Calculated properties

According to HSE, La2HgO2Se2 in P42/nmc has a theoretical band gap of 2.27 eV.
According to an optimally tuned hybrid with spin-orbit coupling, KBi(CO3)2 in C2/c has a theoretical band gap of 6.14 eV.
At the HSE level, 3R-MoSe2 shows a theoretical band gap of 1.41 eV. In experiments on MoSe2 (R3m), the optical gap is 1.54 eV (nanostructure, 1 layer, photoluminescence).
According to HSE, Tl2TiO3 in Pnma, No. 62 has a theoretical band gap of 2.89 eV.
At the HSE level, Ga4SbAs2P in I-42m shows a theoretical band gap of 1.26 eV.
According to G0W0 with spin-orbit coupling, LiPbBiF8 in I-4, No. 82 has a theoretical band gap of 5.37 eV.
According to GW (G0W0@r2SCAN), Ga2TeSe2 in Cc, No. 9 has a theoretical band gap of 2.33 eV.
At the GW (G0W0@r2SCAN) level, Mg2Pt3O8 in R-3m, No. 166 shows a theoretical band gap of 3.56 eV.
At the r²SCAN level, BeIn2F4 in Pnma, No. 62 shows a theoretical band gap of 2.65 eV.
According to HSE, LiVRhGa in F-43m has a theoretical band gap of 1.02 eV.
According to G0W0 with spin-orbit coupling, cubic Rb2GeF6 in Fm-3m has a theoretical band gap of 11.60 eV.
According to HSE, Ge2ON2 in Pbcn has a theoretical band gap of 4.41 eV.
According to r²SCAN, Li2CdSiO4 in I-42m, No. 121 has a theoretical band gap of 3.29 eV.
At the HSE level, MgAl2HfN4 in R-3m, No. 166 shows a theoretical band gap of 2.90 eV.
According to r2SCAN+rVV10, KInCl3 in R-3, No. 148 has a theoretical band gap of 2.98 eV.
At the r²SCAN level, Li3OF in R-3m shows a theoretical band gap of 5.57 eV.